formula, space group, case, lab value, method, remark, result
LiAlTe2, I4/mcm, -, -, r2SCAN, doubtful, hole mass (harmonic mean over directions) 0.583 m_e
monoclinic Ca2 In1 O6 Sb1, C2/m, (100)-plane biaxial strain: +0.8%, "unstrained Ca2 In1 O6 Sb1 (P21/c): band gap 4.5 eV (powder, diffuse reflectance)", RS-DDH, -, computed band gap 4.6 eV
Pt4Cu3, R3, -, -, PBEsol, -, lowest optical phonon at the zone centre (negative if imaginary) 93.35 cm⁻¹
BaSr2Ga, P4mm, -, -, PBEsol, -, bulk modulus 17 GPa
trigonal Ag2 Na1 Rb1 Se2, P-3m1, -, -, r2SCAN, -, electron effective mass 0.08 m_e
orthorhombic Ba6 Ca3 Mg1 Sr2, Imm2, -, -, PET-OMAD-S (machine-learned potential), -, volume 48 Å³/atom
monoclinic hafnium tungstate, C2/m, -, -, HSE06, -, computed smallest direct gap 5.135 eV
Ca2Mg4Te3S3, C2/m, -, -, PBEsol, -, volume 24 Å³/atom
NiCu2Sn4, C2/m, -1% uniaxial strain along [001], -, LDA, -, computed band gap 0.0 eV
tetragonal Ag1 Ba1 Ge3, I4mm, -, -, r²SCAN+SOC, -, volume 23 Å³/atom
cubic Ba1 K1 P1, F-43m, -, -, HSE06, doubtful, hole mass (harmonic mean over directions) 1.244 m_e
cubic Ag1 Cl6 Cs1 Fr1 Tl1, F-43m, -, -, PBEsol+SOC, -, lowest optical phonon at the zone centre (negative if imaginary) 39.04 cm⁻¹
ZrNiCuAl, F-43m, +1.5% biaxial strain in the (001) plane, -, MACE-MPA-0 (machine-learned potential), without LO-TO splitting, highest zone-center phonon 272 cm-1
monoclinic Cd2 Hg1 Te4 Zn1, Pm, -, -, LDA, -, volume 32 Å³/atom
monoclinic As2 Ga5 N2 P1, Cm, -, -, HISS+SOC, -, computed smallest direct gap 1.316 eV; hole mass (harmonic mean over directions) 0.236 m_e
hexagonal C2 N3 Zr5, P-6m2, -, -, OFR2, -, formation energy -1.1 eV/atom
orthorhombic Co1 Fe1 Ni4 Ta2, Cmmm, -, -, PBEsol, -, bulk modulus 240 GPa
orthorhombic Ag1 Pt2 Ta1, Pmm2, -, -, r2SCAN, -, volume 16 Å³/atom
tetragonal As1 Ni6 Si1, P4/mmm, -, -, HISS, -, bulk modulus 235 GPa
N, Immm, -, "N2 (Pa-3): optical gap 8.5 eV (film, 6 K, VUV absorption)", HSE06+D3(BJ), -, computed smallest direct gap 9.591 eV
cubic Pb1 Sn3, Pm-3m, -, -, PBEsol, -, highest zone-centre vibration of the computed cell 86.32 cm⁻¹; energy of mixing from Pb and Sn in the Fm-3m structure 10.04 meV/atom
hexagonal Mo1 N1 Sc1 Sn1, P-6m2, -, -, HISS, -, computed band gap 0.0 eV
AlTe, Fm-3m, -, -, PBEsol, -, density of states within about 0.2 eV of the Fermi level 0.448 states/eV per atom; mean Fermi velocity 9.750 10⁵ m/s
MgAl2TiO6, R3, -3.6% uniaxial strain along [0001], -, HSE06, -, "computed smallest direct gap 5.139 eV; energy relative to the unstrained cell 12.54 meV/atom; uniaxial stress, positive in tension -11.99 GPa"
trigonal Ag1 In2 Ni1 Pd1, P3m1, under 8 GPa pressure, -, r2SCAN, -, "resistivity times mean free path, ρλ (along c) 9.602 10⁻¹⁶ Ω m²"
orthorhombic Ni1 Pt1 Ru1 Ta1, Pmmm, -, -, PBEsol, without LO-TO splitting, highest zone-center phonon 228 cm-1
orthorhombic Al2 As3 Ga2 Sb1, Amm2, -, -, r2SCAN, -, volume 24 Å³/atom
CsAgS, P-6m2, -, -, MACE-MPA-0 (machine-learned potential), -, shear modulus (Hill average) 11.85 GPa; Young's modulus (Hill average) 30.84 GPa; elastic constant C11 57.24 GPa; elastic constant C12 27.17 GPa; elastic constant C13 8.55 GPa; elastic constant C33 40.09 GPa
TaNbZnNi, P4mm, -, -, PET-OMat-S (machine-learned potential), -, formation energy -0.1 eV/atom
rhombohedral Mg2 S1 Se1, R-3m, "(0001) biaxial strain, ε_∥ = +1%, ε_⊥ = 0", -, optB88-vdW, -, "energy relative to the unstrained cell 1.510 meV/atom; mean in-plane stress, positive in tension 1.563 GPa"
tetragonal Ge2 La1 O8 Ta1, I-4m2, -, -, PBEsol, -, birefringence (extraordinary less ordinary index) 0.127
AlB2-type niobium diboride, P6/mmm, -, formation enthalpy -60 kcal/mol (298 K), HSE06, doubtful: it includes the strain energy of another functional's geometry, formation energy -0.8 eV/atom